DFT results

## ScZr2Te4 [C2/m]
r2SCAN results
bulk elastic modulus: 57 GPa

## Tm4Ga3Si [Pmm2]
r2SCAN results
formation energy from the elements: -0.8 eV/atom

## Ga16Pb7Se16Te16Zn [P1, triclinic]
PBEsol results
V/N: 28 Å3/atom

## N4Nb2Zr [Cmcm, orthorhombic]
r2SCAN results
net magnetization: 0.0 μB per atom

## AgCu3In4Te8 [P1, triclinic], interstitial Se atom
the study of a defect (r²SCAN+rVV10, against HSE06's band edges) results
defect formation energy E_f (E_F at midgap, most favorable chemical potentials): 1.64 eV
ΔE_f of the interstitial (E_F at mid-gap, μ of the pure element): 1.23 eV

## Cu2BeGeTe4 [I-4]
r2SCAN results
net magnetization: 0.0 μB per atom

## GaTe3Y4 [Cmmm, orthorhombic]
r2SCAN results
net magnetization: 0.0 μB per atom

## Pt5S4 [P21/c, monoclinic]
RPBE results
remark: +2.37 eV on another face
RPBE-calculated ΔE_ads(O) − ΔE_ads(CO): 2.59 eV

## Cu2GeSe2Te2Zn [C2, monoclinic], (101)-oriented surface
r²SCAN+rVV10 results
E_vac − E_VBM (semilocal DFT): 4.99 eV
EA (semi-local DFT): 4.86 eV

## ordered Hg0.25Zn0.75S [Pmn21, orthorhombic]
r²SCAN+rVV10 results
density: 5.26 g cm⁻³
signed distance to the hull of all other phases (positive above): 18 meV/atom
atomization energy per atom: 3.02 eV/atom

## N3UZr2 [Pnma, orthorhombic], neutral N-site vacancy
r2SCAN results
change in total cell magnetization due to one vacancy: 0.84 μ_B

## La2Zn17 [R-3m, rhombohedral]
r2SCAN results
V/N: 16 Å3/atom
lab value: volume 16.89 Å³/atom (diffraction)

## AuBa2Bi [Fm-3m, cubic]
r2SCAN results
net magnetization: 0.0 μB per atom

## CSnTa3 [Cmcm, orthorhombic]
RPBE results
remark: −1.82 eV on another face
ΔE_N (RPBE): -3.05 eV

## Ca3PbTi8F40 [Cm], (100) surface
r2SCAN results
specific surface energy: 0.2 J/m²

## Bi3InS6 [P21/m, monoclinic]
r²SCAN+rVV10 results
formation energy from the elements: -0.5 eV/atom